{"compound": "IrPtGeSi", "space_group": "No. 6", "method": "DFT (PBEsol)", "atomic volume [Å3/atom]": 15.1}
{"compound": "SnZr4C2Se", "space_group": "No. 187", "system": "biaxial ε_∥ = -2.25%, (0001) plane", "method": "DFT (r2SCAN)", "atomic volume [Å3/atom]": 16.8}
{"compound": "Mg2CdZn4O7", "space_group": "R3m", "system": "-4.5% uniaxial strain along [0001]", "method": "DFT (r2SCAN)", "atomic volume [Å3/atom]": 12.2}
{"compound": "A15 V3Sn", "space_group": "Pm-3n", "system": "-2.4% uniaxial strain along [111]", "experimental value": "unstrained V3Sn (Pm-3n): volume = 15.39 Å³/atom (diffraction)", "method": "r2SCAN+SOC", "atomic volume [Å3/atom]": 15.0}
{"compound": "Bi4Cd5Sr", "space_group": "No. 164", "system": "under uniaxial strain of +1% in the [11-20] direction", "method": "DFT (PBEsol)", "atomic volume [Å3/atom]": 30.0}
{"compound": "Be3MgSe4", "space_group": "No. 215", "system": "biaxial ε_∥ = -3%, (001) plane", "method": "rSCAN", "atomic volume [Å3/atom]": 18.7}
{"compound": "InTlF6", "space_group": "No. 148", "method": "DFT (PBEsol)", "atomic volume [Å3/atom]": 15.3}
{"compound": "Ta4FeP", "space_group": "P4/mcc", "system": "+1.2% biaxial strain in the (001) plane", "method": "DFT (r2SCAN)", "atomic volume [Å3/atom]": 15.8}
{"compound": "TaYMgBaO6", "space_group": "No. 216", "method": "DFT (PBEsol)", "atomic volume [Å3/atom]": 12.5}
{"compound": "AgInTeSe", "space_group": "Cc", "system": "P1 order with 67% unlike pairs", "method": "DFT (PBEsol)", "atomic volume [Å3/atom]": 30.1}
{"compound": "Pb3Ag2Zn2P4", "space_group": "P-3m1", "method": "DFT (PBEsol)", "atomic volume [Å3/atom]": 21.1}
{"compound": "Hg2GeTe4", "space_group": "No. 82", "system": "biaxial ε_∥ = -1%, (100) plane", "method": "hybrid DFT (HSE06)", "atomic volume [Å3/atom]": 33.1}
{"compound": "SiC", "space_group": "No. 156", "system": "under uniaxial strain of +1% in the [1-100] direction", "experimental value": "unstrained SiC (R3m): volume = 10.35 Å³/atom (diffraction)", "method": "DFT (r2SCAN)", "atomic volume [Å3/atom]": 10.4}
{"compound": "IrLaMgGe2", "space_group": "No. 119", "system": "under uniaxial strain of +1.2% in the [001] direction", "method": "PET-MAD-S 1.6 (machine-learned potential)", "atomic volume [Å3/atom]": 19.7}
{"compound": "C16H10ZnN4S4", "space_group": "No. 5", "method": "r2SCAN+D3(BJ)-ATM", "atomic volume [Å3/atom]": 12.1}
{"compound": "Ti3AgNiRh", "space_group": "No. 38", "method": "DFT (PBEsol)", "atomic volume [Å3/atom]": 14.7}